Compound & Space group & Case & Theory & Remark & Magnetic moment [μ_B/atom] & experiment \\
\hline
PbFeO2 & P4/mmm & - & DFT (PBE) & - & 0.8 & - \\
YCrO3 & Pnma & +2% biaxial strain in the (100) plane & DFT (r2SCAN) & not the ground state & 0.6 & - \\
CuP2VSe6 & C2 & - & HSEsol & - & 0.2 & - \\
Ti2VSnSe8 & P-3m1 & biaxially strained by -2.4% in the (0001) plane & PBE+D3(BJ) & - & 0.1 & - \\
CsVW2O9 & Cccm & - & DFT (r2SCAN) & - & 0.0 & - \\
Fe2IrGa & Fm-3m & - & DFT (PBEsol) & - & 1.3 & - \\
CoAg & P-6m2 & - & TPSS & - & 0.9 & - \\
FePt (iron platinum) & Imm2 & - & DFT (PBE) & - & 1.6 & FePt (L1_0, P4/mmm): saturation moment per atom = 1.7 μB (approximate value, magnetometry) \\
Na2ReCl6 & Fm-3m & - & DFT (PBEsol) & - & 0.3 & - \\
Li2Mn3VO8 & R-3m & - & DFT (PBEsol) & - & 0.6 & - \\
ordered Eu2Ge0.5Si0.5S4 & Pmc2_1 & - & PBE+U & - & 2.0 & - \\
ReVS2Se2 & P-6m2 & - & r2SCAN+rVV10 & - & 0.2 & - \\
CrTaNb4N6 & P3m1 & constrained to the TiTaNb4N6 lattice & DFT (PBE) & - & 0.1 & - \\
NaGdGa6 & P4/mmm & biaxially strained by -4.5% in the (110) plane & PW91 & - & 0.9 & - \\
GdPtGa & Pnma & - & PBE+U & - & 2.4 & - \\
VCl2 (vanadous chloride) & C2/m & - & DFT-LDA & - & 0.0 & - \\
rutile vanadium(IV) oxide & P4_2/mnm & - & DFT (PBEsol) & - & 0.3 & - \\
NiBr2 (nickelous bromide) & R-3m & biaxially strained by +0.8% in the (0001) plane & PBE+D3(BJ) & - & 0.7 & - \\
CoCu & Pm-3m & - & DFT (r2SCAN) & - & 0.9 & - \\
NiAlF5 & C2/m & - & DFT (PBEsol) & - & 0.0 & - \\
MnFe & Pm-3m & - & WC & - & 1.5 & - \\
Fe3MnPtNi & P4mm & - & DFT (PBEsol) & doubtful & 1.0 & - \\
Mn2PCl & R-3m & at 6 GPa & DFT (PBE) & - & 0.0 & - \\
MnFeNi6 & P4/mmm & -2.25% biaxial strain in the (110) plane, other dimensions held & DFT (PBEsol) & - & 1.2 & - \\
Co4N (tetracobalt nitride) & Pm-3m & - & DFT-LDA & - & 1.2 & - \\
Mn3AlC & Pm-3m & -1.6% uniaxial strain parallel to [110] & DFT (PBEsol) & - & 0.8 & Mn3AlC (Pm-3m): net moment = 0.72 μB/atom (extrapolated to 0 K, from the saturation magnetisation, on an induction-melted alloy) \\
MnCo4Ni3 & P-4m2 & +2% uniaxial strain along [001] & DFT (PBEsol) & - & 1.4 & - \\
FePtB & Ima2 & constrained to the FeNiB lattice & DFT (PBEsol) & - & 0.5 & - \\
FeCo2Ni & P4/mmm & biaxially strained by +1% in the (100) plane & DFT (PBEsol) & - & 1.6 & - \\
Mn2Fe2PdNi11 & Amm2 & - & DFT (PBEsol) & - & 1.2 & - \\
CoAgNi & P3m1 & - & rSCAN & doubtful & 0.0 & - \\
ilmenite-type manganese metastannate & - & biaxially strained by +3% in the (0001) plane & hybrid DFT (HSE06) & - & 0.0 & - \\